Mn1 Te4 Zn3 (space group P-42m, No. 111), substitutional Ga impurity at the Zn site (site 2 of 2), 1 in 12; hybrid DFT (HSE06) (remark: doubtful); net spin moment of the cell 0.500 μB; largest spin moment on one atom 4.419 μB
Al2 C3 N3 Ti8 (space group P-3m1, No. 164); DFT (PBEsol); elastic constant C33 350.0 GPa; elastic constant C44 153.7 GPa; Poisson's ratio (Hill average) 0.194
Bi2In2Sb2Te9 (space group C2/m), sheet, 2 layers; DFT (LDA); electron affinity 5.02 eV
Mg3Pd2Ag3 (space group P-62m), (10-10) surface, 18.8 Å film; optB88-vdW; density of states within about 0.2 eV of the Fermi level 0.325 states/eV per atom
Cl4 Cu2 Zn1 (space group I-42m, No. 121), (101) slab, 4.7 Å film; DFT (r2SCAN); electron affinity 3.18 eV
Ag3 La1 Mg3 Y2 (space group Amm2, No. 38); BEEF-vdW; formation energy -0.25 eV per atom
Ga2Se2Te (space group Cc), neutral Te-on-Ga antisite (next to 3 Se and 1 Te), 40-atom cell; DFT (r2SCAN); net spin moment of the cell 1 μB; largest spin moment on one atom 0.216 μB
Ba1 Mg1 Sr2 (space group P4mm, No. 99); DFT (LDA); density of states within about 0.4 eV of the Fermi level 1.070 states/eV per atom
Hf2GaC (space group R3m), Ge substituting for Ga, 1 in 7; optB88-vdW (remark: doubtful: it includes the strain energy of another functional's geometry); substitution energy -0.23 eV
Ba2 La1 O6 Ru1 (space group P-1, No. 2), substitutional Sr impurity at the La site, 1 in 4; r2SCAN+D3(BJ) (remark: not the ground state); net spin moment of the cell 11 μB; largest spin moment on one atom 1.675 μB
Ba2 O9 V3 (space group P2_1, No. 4), substitutional Br impurity at the vanadium site (site 2 of 3), 1 in 6; AM05; net spin moment of the cell 2.001 μB; largest spin moment on one atom 0.958 μB
Ga2 In5 Se2 Te5 (space group P1, No. 1); HSEsol; density of states within about 0.4 eV of the Fermi level 0.362 states/eV per atom
AgCd2GaS2Se2 (space group Pm), neutral Cd vacancy (site 2 of 2), 32-atom cell, from the pure elements; r2SCAN+D3(BJ) (remark: doubtful: it includes the strain energy of another functional's geometry); formation energy 2.25 eV
Gd1 K1 S2 (space group R-3m, No. 166), (11-20) slab, 8.1 Å film; MACE-MPA-0 (machine-learned potential); surface energy 0.67 J/m²
ThCd2 (space group P6/mmm), (11-20) surface, 5.0 Å film; PET-OMat-S (machine-learned potential); surface energy 0.81 J/m²
O2 Rb1 (space group C2/c, No. 15); PET-OMAD-S (machine-learned potential); volume 18.6 Å³ per atom [expt.: O2 Rb1 (I4/mmm): volume = 21.23 Å³/atom (diffraction)]